| Compound | Symmetry | Case | Functional | Remark | Result | experiment |
|---|---|---|---|---|---|---|
| tetragonal LiNbRhAl | P4/nmm | - | r2SCAN | - | net magnetic moment μ 0.00 μB/atom | - |
| monoclinic Cu4SI2 | P2_1 | - | r2SCAN+D4 | - | net magnetic moment μ 0.00 μB/atom | - |
| Nb2CuBe3 | R-3m | - | r2SCAN | - | volume 12.0 Å³ per atom | - |
| Y5Ir2 | C2/c | - | r2SCAN | - | rms Fermi velocity 1.88 10⁵ m/s | - |
| Ba2ScPaO6 | I4/m | - | r2SCAN | - | optical dielectric constant calculated with r2SCAN 4.32 | - |
| tetragonal Ba2TaS4 | I4/mmm | - | r2SCAN+rVV10, from the Fermi surface | - | average plasma frequency ω_p 2.72 eV | - |
| AuI2Cl | P-421m | element: I | LDA | - | principal component of the electric field gradient at the iodine nucleus 96.59 10²¹ V/m²; I quadrupolar asymmetry parameter η_Q 0.46; ¹²⁷I nuclear quadrupole coupling constant 1606.8 MHz; highest ν_NQR(¹²⁷I) 464.5 MHz | - |
| cubic RaZrS3 | Pm-3m | - | r2SCAN, of the electrons alone, at long wavelengths | - | double refraction 0.000; refractive index n 2.912 | - |
| Bi2O2(TeO3) | Cmc21 | - | HSE06 | - | calculated bandgap 2.50 eV | Bi2O2(TeO3) (Aem2): band gap = 3.21 eV |
| orthorhombic H5IO3 | Pna2_1 | - | r2SCAN+D4 | - | calculated bandgap 2.41 eV | - |
| rhombohedral potassium tin iodide | R3c | - | r2SCAN+rVV10 | - | density 4.07 g/cm^3; formation energy with respect to competing phases 32 meV per atom; cohesive energy per atom 2.71 eV/atom | - |
| tetragonal LiZr3N4 | I4/mmm | - | r2SCAN | - | volume 11.5 Å³ per atom | - |
| rhombohedral Zr2AsTe2 | R-3m | - | r2SCAN, for the best-conducting or the mean polarisation | above a zero of ε1 at 1.30 eV that is too damped to count | lowest plasmon energy ħω_p (highest-conductivity or averaged polarization) 17.83 eV | - |
| TiP-type HfP | P63/mmc | - | r2SCAN | - | volume 18.0 Å³ per atom | - |
| monoclinic Cu2Ga2Te3S | C2 | - | the Wannier-Mott model (on r2SCAN's masses and permittivity) | - | a_exc (Wannier-Mott) 77.4 Å; Wannier-Mott exciton binding energy 0.009 eV | - |
| HfSb | P213 | - | isotropic Eliashberg theory in PBEsol | - | isotropic Eliashberg T_c 0.0 K | - |
| SrSiP2 | I-42d | - | r2SCAN | - | optical dielectric constant calculated with r2SCAN 8.60 | - |
| SrSbSeF | P4/nmm | - | r2SCAN+rVV10 | - | volume 23.8 Å³ per atom | - |
| monoclinic In2Nb3Br9 | C2/m | - | an independent-particle absorption spectrum (r2SCAN+rVV10, shifted to HSE06's gap) | - | refractive-index anisotropy at 589 nm 0.083; index of refraction at 589 nm 2.73; calculated absorption onset relative to the band gap 0.07 eV | - |
| tetragonal SrMg4 | I4/mmm | - | r2SCAN | - | hyperbolic window width ΔE 0.00 eV; chroma √(a*² + b*²) 2; CIELAB L* 88; CIE a* -1; b* -2; minimum plasma energy over polarizations 6.21 eV | - |
| hexagonal Rb2W4O13 | P6 | - | r2SCAN | without LO-TO splitting | maximum zone-center phonon frequency (no LO-TO splitting) 990 cm-1 | - |
| rhombohedral KBa2NH2 | R-3m | - | G0W0 with spin-orbit coupling | - | calculated bandgap 2.80 eV | - |
| orthorhombic Cs2As4O7 | Pmma | - | the Bethe-Salpeter equation (on r2SCAN's bands) | - | S_1 exciton binding energy (BSE) 0.960 eV; E(first bright exciton) − E(S_1) 0.000 meV; energy of the first non-dark singlet exciton relative to the lowest singlet 0.000 meV; total oscillator strength of the lowest bright exciton 0.25 per nm³; lowest bright exciton oscillator strength for optimally polarised light 0.7 per nm³; E(S_1) − E(T_1) 541.4 meV | - |
| monoclinic Sr2Ca2SnS5 | C2 | gap: G0W0 | the Bethe-Salpeter equation (on r2SCAN's bands) | - | energy of the first bright exciton relative to the lowest singlet 0.000 meV; energy of the first non-dark singlet exciton relative to the lowest singlet 0.000 meV | - |